Simulation summary

Compound; Space group; Case; Functional; Remark; Result; expt.
ZrZnAl₂; P4/mmm, tetragonal; -; DFT-LDA; -; electronic density of states near the Fermi level (within about 0.4 eV) 0.261 states/eV per atom; -
La3FeIn; P4mm; -; PBEsol+DMFT; -; "largest lasting magnetic moment of any d shell in the paramagnetic regime 0.145 Bohr magnetons; max. instantaneous d moment 1.676 Bohr magnetons; QP mass enhancement 1.077"; -
carborundum; P3m1, trigonal; under biaxial strain of +3% in the (112̄0) plane; GFN1-xTB (tight binding); -; "strain energy 27.90 meV/atom; mean biaxial stress (tension positive) 12.68 GPa"; -
ScGa₂; Cmcm, orthorhombic; -; hybrid DFT (HSE06); -; electronic density of states near the Fermi level (within about 0.2 eV) 0.408 states/eV per atom; -
CdSe; P63/mmc; -; DFT (PBEsol); -; electronic density of states near the Fermi level (within about 0.2 eV) 0.053 states/eV per atom; -
CuInTe2; R3m; -; DFT (r2SCAN); -; min. optical phonon freq. at Γ (imag. as negative) 33.24 cm^-1; -
potassium tellurate(VI); I4/mmm, tetragonal; -; DFT-LDA; -; CBM effective mass 0.61 mₑ; -
cubic perovskite potassium metatantalate; -; uniaxial strain ε = -2% along [111]; DFT (r2SCAN); without LO-TO splitting; highest-frequency Γ mode without LO–TO splitting 550 cm^-1; unstrained KTaO3 (Pm-3m): highest zone-centre phonon 543 cm⁻¹ (powder, 300 K, infrared reflectivity)